Simulation summary

According to GGA-PBEsol, Ag2CoSn (Pm) has a net magnetic moment of 0.35 μB per atom.
According to AM05, CdNiS₂ (P3m1) has a net magnetic moment of 0.31 μB per atom.
At the r2SCAN+rVV10 level, a sheet of CrPCl (two layers, parallel, P over Cl) shows a net magnetic moment of 0.67 μB per atom.
According to HSE, an atomically thin sheet of Cr₂Se₂Te (bilayer, one layer rotated by 180°, Te directly above Cr) has a net magnetic moment of 1.20 μB per atom.
According to GGA-PBE, VMoSSeTe₂ (P3m1) (m/n superlattice, m = 1, n = 1) has a net magnetic moment of 0.14 μB per atom.
According to LDA, an atomically thin sheet of iron(II) bromide (bilayer, 180° twist, Br on top of Br) has a net magnetic moment of 1.33 μB per atom.
At the LDA level, AlZnFe₂Co₄ (P4/mmm) (m/n superlattice, m = 1, n = 1) shows a net magnetic moment of 1.12 μB per atom.
At the MS2 level, an atomically thin sheet of NiClBr (bilayer, one layer rotated by 180°, Cl directly above Br) shows a net magnetic moment of 0.67 μB per atom.
At the WC level, a sheet of VTe2 (two layers, parallel, Te over Te) shows a net magnetic moment of 0.33 μB per atom.
At the HSE level, an atomically thin sheet of chromium diselenide (bilayer, 180° twist, Se on top of Se) shows a net magnetic moment of 0.78 μB per atom.
At the GGA-PBEsol level, TiVO₄ (Cmmm) (m/n superlattice, m = 1, n = 1) shows a net magnetic moment of 0.17 μB per atom.
At the GGA-PBEsol level, FeCo₂Ni (P4/mmm) shows a net magnetic moment of 1.58 μB per atom.
At the AM05 level, CdMnS₂ (P3m1) shows a net magnetic moment of 1.25 μB per atom.
According to LDA+U, CsVI3 (P63/mmc) has a net magnetic moment of 0.60 μB per atom.
According to PBE+D3(BJ), an atomically thin sheet of nickel bromide (bilayer, parallel stacking, Br over Ni) has a net magnetic moment of 0.67 μB per atom.
At the GGA-PBE level, Cu₂CoSn (Cmcm) (remark: doubtful) shows a net magnetic moment of 0.09 μB per atom.
Experimentally, YMnO3 (hexagonal, P63cm) has a saturation moment per atom of 0.04 μB (in a saturating field, average per Mn over oxygen-deficient strained film on Al2O3 with coexisting ferromagnetic and antiferromagnetic regions, SQUID magnetometry). At the r²SCAN level, paraelectric hexagonal yttrium manganite (P6₃/mmc) shows a net magnetic moment of 0.80 μB per atom.
At the GGA-PBEsol level, VGeO₄ (Cmmm) (m/n superlattice, m = 1, n = 1) shows a net magnetic moment of 0.16 μB per atom.
According to TPSS, VCrS₄ (I4̄) (m/n superlattice, m = 1, n = 1) has a net magnetic moment of 0.50 μB per atom.
At the GGA-PBEsol level, Co2Cu2AlIn (P3m1) (1 + 1 superlattice) shows a net magnetic moment of 0.44 μB per atom.
According to GGA-PBEsol, Ni2MnFe (P-6m2) (2 + 2 superlattice) has a net magnetic moment of 0.69 μB per atom.
According to GGA-PBEsol, MnAlSi (P4/nmm) has a net magnetic moment of 0.53 μB per atom.
According to PBE+D3(BJ), a sheet of VSSe (two layers, turned 180°, Se over V) has a net magnetic moment of 0.17 μB per atom.
At the GGA-PBE level, tulameenite (FePt₂Cu) (remark: not the ground state) shows a net magnetic moment of 1.01 μB per atom.
According to GGA-PBEsol, Mn₆AgZnCN (P4mm) (m/n superlattice, m = 1, n = 1) has a net magnetic moment of 1.10 μB per atom.
When FeB (beta-FeB type, Pnma) is measured, the saturation moment per atom is 0.55 μB (4 K, magnetometry). At the GGA-PBE level, iron monoboride (Cmcm) shows a net magnetic moment of 0.68 μB per atom.
According to r²SCAN, TiWCo₄ (F4̄3m) has a net magnetic moment of 1.10 μB per atom.
According to LDA, FePtNi₂ (Pmm2) has a net magnetic moment of 1.17 μB per atom.
At the r²SCAN level, CeCu₂SiGe (I4mm) shows a net magnetic moment of 0.11 μB per atom.
At the GGA-PBEsol level, PtNiCu (P3m1) shows a net magnetic moment of 0.23 μB per atom.
According to GGA-PBEsol, Pr₂TaSbTe₂ (P4̄m2) (m/n superlattice, m = 1, n = 1) has a net magnetic moment of 0.91 μB per atom.
At the GGA-PBE level, CoIr (P3̄m1) (m/n superlattice, m = 3, n = 3) shows a net magnetic moment of 0.87 μB per atom.